First-principles data

When Sc6BC (P2/m) is calculated with DFT-r2SCAN, the a is 6.073 angstrom, the b is 3.253 angstrom, the c lattice constant is 8.468 angstrom, the volumetric mass density is 2.941 g/cm^3, the mean distance to the closest neighbouring atom is 2.534 angstrom and the cell angle beta (conventional cell) is 99.05 degrees.
We ran HSE06+D3 on auric chloride (AuCl3) (P21/c) ((001)-plane biaxial strain: +1%) and found that its a is 6.777 angstrom, its b is 11.37 angstrom, its c lattice constant is 6.570 angstrom, its volumetric mass density is 4.387 g/cm^3, its mean distance to the closest neighbouring atom is 2.267 angstrom and its minimum first-shell distance around Au is 2.241 angstrom. In experiments on AuCl3 (P21/c), a = 6.57, b = 11.04, c = 6.44 Å (X-ray cell quoted from Acta Cryst. 11, on the paper's own axes). In experiments on unstrained AuCl3 (P21/c), the density is 4.67 g/cm³.
We ran DFT-r2SCAN on NbMoCu3Al3 (Pmm2) (uniaxial [001] strain of +2.4%) and found that its a is 3.756 angstrom, its b is 3.889 angstrom, its c lattice constant is 7.852 angstrom, its volumetric mass density is 6.667 g/cm^3, its mean distance to the closest neighbouring atom is 2.617 angstrom and its minimum first-shell distance around Al is 2.526 angstrom.
We ran DFT-HSE06 on Mg6Te5Se (C2/m) and found that its a is 7.176 angstrom, its b is 12.43 angstrom, its c lattice constant is 7.168 angstrom, its volumetric mass density is 4.754 g/cm^3, its mean distance to the closest neighbouring atom is 2.857 angstrom and its cell angle beta (conventional cell) is 109.5 degrees.
We ran DFT-r2SCAN on Cr6PdGa (Pm-3) and found that its a is 4.581 angstrom, its volumetric mass density is 8.430 g/cm^3 and its mean distance to the closest neighbouring atom is 2.254 angstrom.
We ran r2SCAN+D3(BJ) on Pd3Nb2S8 (P-3m1) and found that its a is 7.205 angstrom, its c lattice constant is 6.898 angstrom, its volumetric mass density is 4.078 g/cm^3 and its mean distance to the closest neighbouring atom is 2.290 angstrom.
We ran DFT-r2SCAN on Sn4Si3 (R3m) and found that its a is 4.300 angstrom, its c lattice constant is 74.26 angstrom, its volumetric mass density is 4.685 g/cm^3 and its mean distance to the closest neighbouring atom is 2.597 angstrom.
We ran DFT-HSE06 on silicon(IV) sulfide (SiS2) (I-42d) (external pressure of 6 GPa) and found that its a is 5.096 angstrom, its c lattice constant is 8.867 angstrom, its volumetric mass density is 2.660 g/cm^3 and its mean distance to the closest neighbouring atom is 2.111 angstrom. Measurements on SiS2 (I-42d) at ambient pressure find a = 5.42, c = 8.718 Å (diffraction). Measurements on SiS2 (orthorhombic, Ibam) at ambient pressure find a density of 2.02 g/cm³.
We ran DFT-r2SCAN on CrSi (P21/c) (-1% uniaxial strain along [100]) and found that its a is 4.426 angstrom, its b is 4.450 angstrom, its c lattice constant is 5.312 angstrom, its volumetric mass density is 5.707 g/cm^3, its mean distance to the closest neighbouring atom is 2.358 angstrom and its minimum first-shell distance around Si is 2.358 angstrom. As measured, unstrained CrSi (P213) has a density of 5.43 g/cm³ (pycnometry).
We ran DFT-r2SCAN on ZrNb2Si2C5 (P3m1) (P3m1 order with 40% unlike pairs) and found that its a is 3.298 angstrom, its c lattice constant is 13.88 angstrom, its volumetric mass density is 4.994 g/cm^3 and its mean distance to the closest neighbouring atom is 1.981 angstrom.
We ran DFT-PBEsol on Fe7Sn (I4/mmm) and found that its a is 4.023 angstrom, its c lattice constant is 11.90 angstrom, its volumetric mass density is 8.788 g/cm^3 and its mean distance to the closest neighbouring atom is 2.465 angstrom.
When Ni2AgCuAl6 (P3m1) is calculated with DFT-r2SCAN, the a is 4.123 angstrom, the c lattice constant is 9.989 angstrom, the volumetric mass density is 5.089 g/cm^3 and the mean distance to the closest neighbouring atom is 2.411 angstrom.